DFT results

orthorhombic Ge3Si7 [Imm2], ε_biax = +1.5% in the (001) plane by DFT-r2SCAN => mean electron mass 0.26 m_e
trigonal InAl5N6 [P31m], ε_biax = -3% in the (0001) plane by DFT-PBE => lowest optical phonon at the zone centre (negative if imaginary) 164.1 cm⁻¹
triclinic Li2Cs2SiO4 [P-1] by DFT-PBE => lattice constant a 5.598 Å, lattice constant b 5.802 Å, lattice constant c 9.518 Å, density 4.120 g/cm³, mean distance to the nearest neighbour 2.020 Å, shortest distance from O to its first shell of neighbours 1.640 Å; vs experiment: a = 5.581 Å (powder, Guinier-Simon X-ray diffraction, on the paper's own axes)
cubic Fe4DyLu [F-43m], ε_biax = -1.2% in the (001) plane by SCAN => density of states within about 0.2 eV of the Fermi level 1.687 states/eV per atom, spin polarisation near the Fermi level 21.29 %, largest spin moment on one atom 5.219 μB
orthorhombic Zr3HfO8 [Amm2], ε_biax = -1.5% in the (001) plane by DFT-PBEsol => volume 11 Å³/atom
A15 PbV3 by DFT-r2SCAN => lowest optical phonon at the zone centre (negative if imaginary) 66.70 cm⁻¹
InGaSb2 [P3m1] by WC (remark: without LO-TO splitting) => top optical phonon 208 cm-1
tetragonal Zr2LaKO6 [I-42m], ε_biax = +2.4% in the (001) plane by SevenNet-l3i5 (machine-learned potential) => energy relative to the unstrained cell 12.82 meV/atom, mean in-plane stress, positive in tension 5.812 GPa